Simulation summary

[r²SCAN+rVV10] hexagonal barium cobaltate (remark: the magnetic order is undecided): site magnetic moment (max.) = 0.76 μ_B, net magnetization = 0.18 T, abs((N_↑ − N_↓)/(N_↑ + N_↓)) at EF = 100 %, FM stabilisation energy against the most favourable competing order = 3 meV per magnetic atom; vs experimental value: ordered moment = 0.53 μB (hexagonal, chains of face-sharing CoO6 octahedra, for Co, neutron powder diffraction)
[r2SCAN] Li24CrNb7O28 [P1] (remark: the magnetic order is undecided): site magnetic moment (max.) = 2.33 μ_B, net magnetization = 0.06 T, FM stabilisation energy against the most favourable competing order = 0.0 meV per magnetic atom
[r2SCAN] La3GaSe6 [Cmc21]: shear modulus = 21 GPa, elastic modulus (E) = 55 GPa
[r2SCAN] RhGa15Ge4Sb8Te4 [Cm], (20-1) surface: γ_surf = 0.59 J/m2
[HSE06] BiSbS3 [Pnma]: theoretical energy gap = 1.84 eV
[r2SCAN] μ-Nb6Co7 (remark: the magnetic order is undecided): net spin moment = 0.00 μB per atom
[r2SCAN] Y5Pt3 [P63/mcm]: net spin moment = 0.00 μB per atom
[DD-r²SCANH with spin-orbit coupling] ordered CdSe0.8S0.2 [I-4m2]: Eg^dir − Eg (DD-r2SCANH) = 0.00 eV
[r2SCAN] Sc3ReSi3 [P21/c]: bulk modulus = 128 GPa
[r²SCAN+rVV10] Cd3BeSe4(331) slab [P-43m]: γ_surf = 0.63 J/m2
[r2SCAN] Zr5Sn3S [P63/mcm], (11-22) surface: γ_surf = 1.43 J/m2
[r2SCAN] Cu2CdSiSe4 [I-42m]: E_form = -0.48 eV atom⁻¹
[r2SCAN] ordered Sn0.125Ge0.875 [P-43m], Mg interstitial (Mg_i) (remark: sensitive to the k-mesh): binding energy Eb of one inserted Mg atom = -1.71 eV, insertion voltage for a single Mg atom = -0.85 V
[r2SCAN] H-type lanthanum pyrosilicate: particle elongation (Gibbs–Wulff construction) = 1.1, equilibrium morphology flatness = 1.018, area fraction of the dominant facet family in the Wulff shape = 32 %, average surface energy of the equilibrium crystal shape = 0.81 J/m2, energy of formation for a particle 5 nanometres in size = -3.394 eV atom⁻¹, ECS sphericity = 0.83
[r2SCAN] BaLuCuS3(130) slab [Cmcm]: γ_surf = 0.51 J/m2
[r2SCAN] cubic double perovskite barium magnesium tungstate(110) slab: γ_surf = 1.16 J/m2
[r2SCAN] Lu8FeGe3O20 [P1]: volume per atom = 13.3 Å^3/atom
[r2SCAN] Ba2Bi2O5 [P21/c]: calculated density = 7.56 g/cc, formation energy with respect to competing phases = -21 meV per atom, atomisation energy per atom = 4.63 eV atom⁻¹
[r2SCAN] CuGe2As3 [Cc]: shear modulus = 43 GPa, elastic modulus (E) = 107 GPa
[HSE06] Ta2W2O11 [R-3m]: theoretical lowest direct bandgap = 4.33 eV, theoretical band gap including spin-orbit coupling = 4.18 eV
[r²SCANh] Ga16Ge8OS7 [I-4]: theoretical band gap including spin-orbit coupling = 1.10 eV, calculated density = 4.73 g/cc, formation energy with respect to competing phases = 61 meV per atom
[r²SCAN+U] dimanganese silicate (Mn2SiO4) [Pnma], neutral vacancy on the Mn sublattice (VMn), Mn-rich: defect formation enthalpy ΔHf = 3.93 eV
[r2SCAN] monoclinic gadolinium sesquioxide(40-1) slab [C2/m]: γ_surf = 1.09 J/m2
[r²SCAN+rVV10] Ba2Ga3Ge(110) slab [Fmmm]: WF = 3.13 eV